| crystal | symmetry | system | measured | functional | lattice thermal conductivity along c at 300 K by the Boltzmann equation in r2SCAN [W/(m K)] |
|---|---|---|---|---|---|
| PbSnS2 | P21/c, monoclinic | temperature: 300 | PbSnS2 (alloy, Pnma): thermal conductivity 0.4 W/(m K) (95% dense, 295 K, laser flash) | r2SCAN+rVV10 | 0.90 |
| BiCuTeSe | R3m, rhombohedral | temperature: 300 | - | r²SCAN | 1.04 |
| Ba4PdP2 | I-42d, tetragonal | temperature: 300 | - | r2SCAN+rVV10 | 1.40 |
| gamma-Zn3(PO4)2 | P21/c, monoclinic | temperature: 300 | - | r²SCAN | 1.68 |